Calculations on rock-salt SnTe (space group Fm-3m) (+2% uniaxial strain along [110]) with LDA yield an atomic volume of 30.8 Å³/atom. Experiment gives unstrained SnTe (Fm-3m) a volume of 31.11 Å³/atom (diffraction). With HSE06, we obtain for Al₂Ti₅ (space group C2/m) (remark: without LO-TO splitting) a highest Γ-point phonon frequency of 328 cm^-1. With AK13, we obtain for MgCu₂Sr₂O₂Se₂ (space group I4/mmm) a calculated minimum direct band gap of 2.412 eV. With LDA (VWN), we obtain for PtRhRuW (space group Pmmm) a near-Fermi-level density of states (DOS, window half-width ≈ 0.2 eV) of 0.827 states/eV per atom and an average electron speed at the Fermi level of 3.769 10⁵ m/s. With r2SCAN, we obtain for ScAg₂BO₄ (space group I4̄) (+3.6% shear strain between [100] and [001]) an E(ε) − E(0) of 0.824 meV atom⁻¹ and a shear component of the stress tensor of 0.690 GPa. With r2SCAN, we obtain for half-Heusler PdTiGe a formation energy from the elements of -0.68 eV per atom. Calculations on Nb₂TiCN₂ (space group P3̄m1) with HSEsol yield a frequency of the lowest Γ-point optical mode (negative values denote imaginary frequencies) of 161.9 cm^-1. With HSE06, we obtain for NiCoLa₂O₆ (space group R3̄) an atomic volume of 11.3 Å³/atom. With rVV10, we obtain for AlGaNAs (space group R3m) a near-Fermi-level density of states (DOS, window half-width ≈ 0.2 eV) of 0.121 states/eV per atom. With r2SCAN, we obtain for stannite SnAg₂ZnTe₄ an atomic volume of 32.2 Å³/atom. Calculations on InGaAlN3 (space group P3m1) (+2% uniaxial strain along [0001]) with r2SCAN yield a strain averaged over the two transverse directions of -0.393 %. Calculations on BeTe (space group F-43m) with PBEsol yield an atomic volume of 22.1 Å³/atom. With HSE06, we obtain for SnHfSc₂C (space group P4/mmm) an atomic volume of 18.2 Å³/atom. Calculations on Hg₂Cd₄S₄TeSe (space group P1) (+3% biaxial strain in the (001) plane) with r2SCAN yield a frequency of the lowest Γ-point optical mode (negative values denote imaginary frequencies) of 24.80 cm^-1. With PBEsol, we obtain for Mo₄Nb (space group R3̄m) (remark: without LO-TO splitting) a highest Γ-point phonon frequency of 251 cm^-1. With HSE06, we obtain for Pd₂Nb (space group Immm) (-1% biaxial strain in the (100) plane) an atomic volume of 15.3 Å³/atom. Calculations on PtTaSi (space group P6₃mc) with SCAN+rVV10 yield an atomic volume of 15.0 Å³/atom. Calculations on RhNa₂ (space group Fm3̄m) with HSE06 (remark: doubtful: the run may have ended in a false, metastable or unconverged electronic or spin state) yield an atomic volume of 28.8 Å³/atom. Calculations on Sc3Ru2Al (space group P4/mmm) with rSCAN yield a near-Fermi-level density of states (DOS, window half-width ≈ 0.2 eV) of 0.481 states/eV per atom. With PBEsol, we obtain for CuNiSb₂ (space group P3̄m1) (-1% biaxial strain in the (11-20) plane) a near-Fermi-level density of states (DOS, window half-width ≈ 0.2 eV) of 0.384 states/eV per atom, an average electron speed at the Fermi level of 7.321 10⁵ m/s, an E(ε) − E(0) of 1.939 meV atom⁻¹ and an average in-plane normal stress (+ tensile, − compressive) of -1.780 GPa. Calculations on thallium(I) iodate (space group R3m) with r2SCAN yield a unit-cell parameter a of 6.311 Å, a length of lattice vector c of 8.067 Å, a theoretical density of 6.790 g/cm³, a mean nearest-neighbor separation of 2.041 Å and a mean nearest-neighbour (NN) distance of iodine for a coordination number of 3 of 1.820 Å. Experiment gives it a = 6.346, c = 7.923 Å (trigonal) and a density of 6.8 g/cm³ (trigonal). Calculations on ordered AlAs₀.₄Sb₀.₆ (space group R3̄m) with PBEsol yield a theoretical density of 5.146 g/cm³, a mean nearest-neighbor separation of 2.709 Å, a unit-cell parameter a of 3.817 Å, a length of lattice vector c of 49.87 Å and an average nearest-neighbor distance at the 6-coordinate Al site of 2.764 Å. Calculations on ZrSc₂MgN₄ (space group I4̄2m) with mBEEF yield an electron effective mass m* of 1.62 m_0. With r2SCAN, we obtain for ordered In₀.₅Al₀.₅Se (space group Cc) a unit-cell parameter a of 9.669 Å, a b lattice parameter of 9.396 Å, a length of lattice vector c of 6.456 Å, a theoretical density of 4.527 g/cm³, a mean nearest-neighbor separation of 2.520 Å and a conventional unit-cell parameter β of 131.4 degrees. With r²SCAN+rVV10, we obtain for WNiTe (space group P3m1) a formation energy from the elements of 0.69 eV per atom. Calculations on ordered CaS₀.₅Se₀.₅ (space group R3̄m) (+1.5% uniaxial strain along [0001], other dimensions held) with r2SCAN yield a mean nearest-neighbor separation of 2.909 Å, a smallest first-neighbour distance of calcium of 2.892 Å and a distance from Ca to its farthest first-shell neighbor of 2.961 Å. Calculations on AgCNS (space group R3m) with HSE06 yield a theoretical density of 2.928 g/cm³, a mean nearest-neighbor separation of 1.549 Å, a unit-cell parameter a of 4.332 Å, a length of lattice vector c of 17.37 Å and an avg. 1NN shell distance (Ag site) of 2.221 Å. Measurements on AgCNS (C2/c) find a density of 4 g/cm³. Calculations on InRhRuTi (space group F4̄3m) with PBEsol yield a formation energy from the elements of -0.57 eV per atom. Calculations on Si₂CGe (space group Fmm2) (-2.4% uniaxial strain along [001]) with HSE06 yield an E(ε) − E(0) of 5.561 meV atom⁻¹ and an applied uniaxial stress (σ > 0 for tension) of -4.481 GPa. With revTPSS, we obtain for Ti₂MgC (space group P6₃/mmc) an atomic volume of 15.2 Å³/atom. With r2SCAN, we obtain for ZrNiAl-type SnPdLa (+1.5% uniaxial strain along [11-20]) a near-Fermi-level density of states (DOS, window half-width ≈ 0.2 eV) of 0.268 states/eV per atom, an E(ε) − E(0) of 1.539 meV atom⁻¹ and an applied uniaxial stress (σ > 0 for tension) of 1.398 GPa. Calculations on Ni₂LaPO (space group Cmcm) with PBEsol yield an atomic volume of 13.4 Å³/atom.